DFT results

rock-salt MgSe in Fm-3m, neutral Se vacancy, 54-atom cell by HSE06@PBE → calculated max. energy gap near E_F 1.159 eV, calculated energy gap between occupied and unoccupied states 1.159 eV [lab value: undoped MgSe (zinc blende, F-43m): band gap = 4.05 eV (300 K)]
Pb6S5Se in P-3m1 by DFT (PBEsol) (remark: without LO-TO splitting) → highest optical phonon frequency at Γ 230 1/cm
Cs3RbBr2I2 in R-3m, (10-10) surface, 4.5 Å film by DFT (PBEsol) → E_vac − E_VBM 3.18 eV
BaNCSCl in P21/m by optB86b-vdW (remark: doubtful: it includes the strain energy of another functional's geometry) → formation energy from the elements -1.29 eV/atom
GeHfV in I4/mmm, (0 0 1)-oriented surface, t_film = 14.4 Å by DFT (PBE) → density of electronic states g(E) within roughly 0.2 eV on either side of the Fermi level 0.665 states/eV per atom
rutile-type iridium oxide by DFT (PBE) → density of electronic states g(E) within roughly 0.2 eV on either side of the Fermi level 0.480 states/eV per atom
Bi2SeTe2 in R-3m, neutral vacancy on the tellurium sublattice, 35-atom supercell by HSE06@PBE → calculated max. energy gap near E_F 0.689 eV, calculated energy gap between occupied and unoccupied states 0.689 eV [lab value: undoped Bi2SeTe2 (kawazulite, rhombohedral tetradymite-type, R-3m): band gap = 0.3 eV (single crystal, 295 K, infrared reflectance with Kramers-Kronig analysis)]
beta-brass (CuZn) in Pm-3m, (110) surface, 8.2 Å film by DFT (PBEsol) → work function φ 4.76 eV